Compound & Symmetry & Case & Functional & Remark & Result & experimental value \\
\hline
Co$_4$ZnGaN$_2$ & P-6m2 & - & PBEsol & - & volume 9.9 Å³ per atom & - \\
chalcopyrite copper aluminum telluride & - & under uniaxial strain of -1.6% in the [100] direction & HSE06 & - & volume 27.5 Å³ per atom & - \\
Au$_5$Zn$_3$ & P4/mmm & - & MACE-MPA-0 (machine-learned potential) & - & elastic constant C44 42.48 GPa; Poisson's ratio (Hill average) 0.444 & - \\
C$_{10}$H$_{18}$Br$_2$N$_4$S$_2$Sn & P-1 & uniaxial ε_[010] = +2.4%, ε$_⊥$ = 0 & r2SCAN+D3(BJ) & - & uniaxial stress, positive in tension 0.470 GPa & - \\
HfPd$_4$Sn$_3$ & R-3m & - & r2SCAN & - & density 10.73 g/cm³; mean distance to the nearest neighbour 2.774 Å; lattice constant a 4.590 Å; lattice constant c 24.44 Å; mean distance from the Sn site to its first shell of neighbours 3.059 Å & - \\
TiFe$_4$In & F-43m & (111) biaxial strain, ε = +1.6% & PBEsol+DMFT & - & largest lasting moment of a d shell in the paramagnet 1.171 μB; largest instantaneous moment of a d shell 2.071 μB; mass enhancement of the quasiparticles 2.645 & - \\
wurtzite cadmium(II) sulfide & P6$_3$mc & (10-10) biaxial strain, ε = +2% & GW (G₀W₀@PBE) & - & calculated band gap 1.87 eV & unstrained CdS (P63mc): band gap 2.42 eV \\
Cu$_3$In$_2$Sb & Amm2 & - & PBEsol & - & volume 18.0 Å³ per atom & - \\
AgO$_2$F & C222$_1$ & - & SCAN+rVV10 & - & density of states within about 0.2 eV of the Fermi level 0.136 states/eV per atom & - \\
HfMnTe4 & P-3m1 & - & rev-vdW-DF2 & - & density of states within about 0.2 eV of the Fermi level 0.525 states/eV per atom; spin polarisation near the Fermi level -30.38 %; largest spin moment on one atom 2.935 μB & - \\
L12 trinickel aluminide & - & - & LDA+SOC & - & density of states within about 0.2 eV of the Fermi level 1.099 states/eV per atom; largest spin moment on one atom 0.163 μB; largest orbital moment on one atom, in size 0.012 μB & ordered moment 0.075 μB (cubic Cu3Au type (L1_2), for Ni, magnetisation) \\
SnZrMoSe$_6$ & P3m1 & - & r2SCAN+SOC & - & calculated band gap 0.00 eV & - \\
B$_2$SbAs & Cm & under uniaxial strain of +3% in the [100] direction & r2SCAN & - & calculated smallest direct gap 0.603 eV & - \\
MgIr$_2$Sn$_2$ & P-3m1 & - & PBEsol & - & elastic constant C33 295.5 GPa; elastic constant C44 54.34 GPa; Poisson's ratio (Hill average) 0.320; longitudinal speed of sound in a polycrystal 4.328 km/s; transverse speed of sound in a polycrystal 2.227 km/s; elastic Debye temperature 280.0 K & - \\
SbP$_3$Se$_6$ & P2$_1$/m & - & evGW@r2SCAN & - & calculated smallest direct gap 0.821 eV & - \\
Ti$_2$TaAlIr$_4$Pt$_8$ & Fmm2 & - & r2SCAN & - & density 18.38 g/cm³; mean distance to the nearest neighbour 2.709 Å; lattice constant a 7.737 Å; lattice constant b 7.842 Å; lattice constant c 15.69 Å; mean distance from the Pt site to its 12 nearest neighbours 2.767 Å & - \\
Pd$_3$PtNi$_6$ & Pm & Pm chemical order, 18% hetero-pairs & HISS & - & calculated band gap 0.00 eV & - \\
nickel thiophosphate & C2/m & - & r2SCAN+rVV10 & - & volume 18.4 Å³ per atom & - \\
ZrCoZn$_5$ & P4/mmm & - & TM & - & density of states within about 0.2 eV of the Fermi level 0.655 states/eV per atom & - \\
NiAs-type magnesium selenide & P6$_3$/mmc & - & PET-OMat-S (machine-learned potential) & - & bulk modulus 60 GPa & MgSe (Fm-3m): bulk modulus 62.8 GPa (powder, energy-dispersive X-ray diffraction under pressure) \\
Cr$_3$Ge$_5$Se$_2$Te$_6$ & Cm & - & PBEsol & - & calculated band gap 0.00 eV & - \\
Co4Ga3Sn & R-3m & - & HSE06 & - & density of states within about 0.2 eV of the Fermi level 0.338 states/eV per atom; spin polarisation near the Fermi level -28.90 %; largest spin moment on one atom 1.167 μB & - \\
Ca$_3$GeO$_5$ & P-43m & - & rSCAN & - & calculated band gap 3.07 eV & - \\
GeSiO4 & I41md & +3% biaxial strain in the (001) plane & PBEsol & - & static permittivity 21.2 & - \\
CoNi$_4$Cu$_3$ & P2/m & (001) biaxial strain, ε = -1% & PET-OMat-S (machine-learned potential) & - & energy relative to the unstrained cell 2.700 meV/atom; mean in-plane stress, positive in tension -3.985 GPa & - \\
HfSnMnN & Cmcm & - & rVV10 & - & volume 18.3 Å³ per atom & - \\
Ba$_2$NiGe$_2$O$_7$ & P-42$_1$m & - & r2SCAN & - & volume 16.3 Å³ per atom & - \\
Sn3Mn3Se2Te4 & P3m1 & - & PBEsol & - & net moment 1.16 μB per atom & - \\
AlAgF$_6$ & R-3 & - & r2SCAN & doubtful: a missing or small moment may come from starting with too little spin, or none & energy of formation -2.39 eV per atom & - \\
HfNbN & P4/nmm & - & mBEEF & - & density of states within about 0.2 eV of the Fermi level 0.466 states/eV per atom & - \\
Ba$_3$Al$_2$O$_6$ & I4/mmm & - & SevenNet-0 (machine-learned potential) & - & shear modulus (Hill average) 50.57 GPa; Young's modulus (Hill average) 129.7 GPa; elastic constant C11 147.1 GPa; elastic constant C12 102.5 GPa; elastic constant C13 55.61 GPa; elastic constant C33 174.7 GPa & - \\
CaNiCl$_6$ & R-3 & - & PBEsol+U & - & shear modulus (Hill average) 13.44 GPa; Young's modulus (Hill average) 36.51 GPa; elastic constant C11 60.46 GPa; elastic constant C12 29.32 GPa; elastic constant C13 34.49 GPa & - \\